Computed values

We ran PBE on the (11-20) facet of trigonal In3PAs2 (P3m1, no. 156) (slab thickness = 4.3 Å) and found that its average nearest-neighbor distance is 2.574 Å, its slab thickness between the outermost nuclei is 2.814 Å and its separation of the closest pair of atoms is 2.514 Å.
We ran PBE on a 2D slab of Sn2Zr2S4Te3Se and found that its DOS within ~0.4 eV of E_F is 0.286 states/eV per atom.
When the (10-10) facet of NiAs-type nickel(II) sulfide (slab thickness = 11.8 Å) is calculated with PBEsol, the DOS within ~0.2 eV of E_F is 0.678 states/eV per atom.
We ran optB88-vdW on the (010) facet of orthorhombic MoWC (Pna21, no. 33) (slab thickness = 12.2 Å) and found that its DOS within ~0.2 eV of E_F is 0.582 states/eV per atom.
We ran PBEsol on the (11-20) surface of CdHgSeTe (R3m) (6.7 Å film) and found that its specific surface energy is 0.2 J/m^2.
We ran PBE on neutral P on the Ga site (next to 1 P and 3 Sb) in rhombohedral Ga2PSb (R3m, no. 160) (28-atom supercell) and found that its DOS within ~0.4 eV of E_F is 0.157 states/eV per atom.
When Cr incorporated on the W sublattice in hexagonal MoWS4 (P-6m2, no. 187) (1-in-4 replacement) is calculated with r²SCAN+rVV10 (remark: doubtful: it includes the strain energy of another functional's geometry), the substitution energy E_sub is 1.0 eV.
As measured, GeO2 (P3221) has a volume of 13.53 Å³/atom (diffraction). We ran r2SCAN on alpha-quartz GeO2 (P3221) and found that its volume per atom is 14 Å³/atom.
We ran r2SCAN on Pt incorporated on the Ir sublattice in cubic IrMo3 (Pm-3n, no. 223) (12.5% Pt substitution) and found that its length of lattice vector a is 4.976 Å, its average nearest-neighbor distance at the 12-coordinate dopant site is 2.793 Å and its change in average atomic volume is 0.087 %.
We ran PBEsol on the (111) facet of cubic Ag3Pt (Pm-3m, no. 221) (slab thickness = 6.9 Å) and found that its E_vac − E_F is 5.0 eV.
We ran PBEsol on tetragonal IrLaP (I41md, no. 109) and found that its formation enthalpy is -1.2 eV atom⁻¹.
We ran PBEsol on MnP-type molybdenum monoarsenide and found that its DOS within ~0.2 eV of E_F is 0.574 states/eV per atom.
We ran PET-OMAD-S (machine-learned potential) on orthorhombic Ag2CsI3 (Cmcm, no. 63) and found that its Voigt–Reuss–Hill shear modulus is 5.18 GPa, its aggregate Young's modulus Y (VRH) is 13.30 GPa, its ν_H is 0.285, its longitudinal wave speed c_L in a polycrystal is 1.821 km/s, its aggregate shear-wave velocity V_S is 0.998 km/s and its θ_D from elastic constants is 97.81 K.
We ran LDA on the (11-20) surface of InGa2Al2As5 (R3m) (6.1 Å film) and found that its average nearest-neighbor distance is 2.445 Å, its slab thickness between the outermost nuclei is 4.835 Å and its separation of the closest pair of atoms is 2.408 Å.
When a 2D slab of monoclinic W2SSe3 (P21/m, no. 11) (number of layers: 1) is calculated with GLLB-SC, the calculated E_g is 2.3 eV.
We ran PBEsol on Mg incorporated on the Cd sublattice in orthorhombic Ga2CdPdSr (Cmme, no. 67) (1-in-6 replacement) and found that its DOS within ~0.4 eV of E_F is 0.517 states/eV per atom.